{"compound": "trigonal MgCd7S4Se4", "space_group": "P3m1", "method": "PBEsol", "calculated Eg^dir [eV]": 0.685}
{"compound": "NbIrCuAl", "space_group": "P4/nmm", "method": "BEEF-vdW", "mean atomic volume [A^3/atom]": 14.7}
{"compound": "orthorhombic CsUZrTe5", "space_group": "Pmma", "lab value": "a = 6.31, b = 8.23, c = 10.54 Å (153 K, diffraction, on the paper's own axes)", "method": "PBEsol", "length of lattice vector a [Å]": 6.198, "cell parameter along the b axis [Å]": 8.290, "length of lattice vector c [Å]": 10.30, "ρ [g/cm³]": 6.904, "average nearest-neighbor distance ⟨dNN⟩ [Å]": 3.078, "min. Zr–1NN distance [Å]": 2.890}
{"compound": "monoclinic MgNi2O3", "space_group": "C2/c", "method": "PBEsol", "remark": "not the ground state", "mean atomic volume [A^3/atom]": 9.0}
{"compound": "tetragonal Ca3Sc2O6", "space_group": "I4/mmm", "method": "DD-PBE0", "calculated Eg^dir [eV]": 5.064}
{"compound": "Mn2FeSn3", "space_group": "Cmmm", "method": "PBEsol", "density of states N(E) averaged over approximately EF ± 0.2 eV [states/eV per atom]": 0.492, "spin polarization P close to the Fermi level [%]": -39.23, "maximum local spin moment [Bohr magnetons]": 2.218, "magnetocrystalline anisotropy energy (MAE, easy axis positive) [meV per atom]": 0.016, "magnetocrystalline anisotropy energy density (positive for an easy axis) [MJ/m³]": 0.150, "atomic orbital magnetic moment (most magnetic element) [Bohr magnetons]": 0.038}
{"compound": "Chevrel-phase UMo6S8", "system": "+3% biaxial strain parallel to (10-10)", "method": "PBEsol+D3(BJ)-ATM", "density of states N(E) averaged over approximately EF ± 0.4 eV [states/eV per atom]": 0.567, "spin polarization P close to the Fermi level [%]": 69.46}
{"compound": "trigonal Ge2Sb2Se5", "space_group": "P-3m1", "system": "uniaxial [1-100] strain of -0.5%", "method": "rev-vdW-DF2", "length of lattice vector a [Å]": 3.995, "length of lattice vector c [Å]": 32.76, "ρ [g/cm³]": 5.729, "average nearest-neighbor distance ⟨dNN⟩ [Å]": 2.770, "min. Ge–1NN distance [Å]": 2.640, "first-shell Ge bond distance (max.) [Å]": 2.826}